Simulation summary

Formula & Symmetry & Functional & Remark & Result & measured \\
\hline
AuIn$_{2}$ & Fm-3m, no. 225 & RPBE & - & lattice parameter a 6.780 Å & a = 6.51 Å (CaF2 type) \\
Ga$_{3}$Ge$_{2}$O$_{10}$Pr$_{3}$S$_{3}$ & P-62c, no. 190 & B3LYP & - & lattice parameter a 10.239 Å; c-axis lattice parameter 7.488 Å & - \\
B$_{11}$Ba$_{4}$FO$_{20}$ & Cmc2$_{1}$, no. 36 & LAK & - & lattice parameter a 18.893 Å; unit-cell edge length b 10.782 Å; c-axis lattice parameter 8.676 Å & a = 18.811, b = 10.715, c = 8.603 Å (296 K, diffraction, on the paper's own axes) \\
C$_{2}$GeTi$_{3}$ MAX phase & - & HSE06+D3 & - & lattice parameter a 3.029 Å; c-axis lattice parameter 17.520 Å & a = 3.07, c = 17.76 Å \\
diamond cubic silicon & Fd-3m, no. 227 & HSEsol & - & lattice parameter a 5.418 Å & a = 5.43 Å (diamond, 300 K) \\
hexagonal GePd$_{2}$ & P-62m, no. 189 & r2SCAN & - & lattice parameter a 6.671 Å; c-axis lattice parameter 3.514 Å & a = 6.712, c = 3.408 Å (Fe2P type) \\
Na2ZnSn2S6 & Fdd2 & OFR2 & - & lattice parameter a 12.970 Å; unit-cell edge length b 23.382 Å; c-axis lattice parameter 7.233 Å & a = 12.951, b = 23.58, c = 7.285 Å (293 K, diffraction, on the paper's own axes) \\
C$_{2}$CaK$_{2}$O$_{6}$ & R-3m, no. 166 & r2SCAN+D3 & - & lattice parameter a 5.368 Å; c-axis lattice parameter 17.787 Å & a = 5.38, c = 18.12 Å (X-ray diffraction) \\
B$_{4}$Cr$_{3}$ & Immm, no. 71 & LAK & - & lattice parameter a 2.933 Å; unit-cell edge length b 3.131 Å; c-axis lattice parameter 12.978 Å & a = 2.949, b = 2.992 Å (powder, X-ray diffraction, on the paper's own axes) \\
manganese titanate-I & - & HSE06 & - & lattice parameter a 5.121 Å; c-axis lattice parameter 14.295 Å & a = 5.155, c = 14.18 Å (pyrophanite, ilmenite type, 298 K, X-ray diffraction) \\
rubidium metaborate (RbBO$_{2}$) & R-3c, no. 167 & r2SCAN & - & lattice parameter a 13.201 Å; c-axis lattice parameter 7.752 Å & a = 13.157, c = 7.743 Å (293 K, diffraction) \\
tellurium tetrachloride (TeCl$_{4}$) & C2/c, no. 15 & PBE & it relaxed far from the starting structure & lattice parameter a 18.626 Å; unit-cell edge length b 10.729 Å; c-axis lattice parameter 17.374 Å; β 112.84 ° & - \\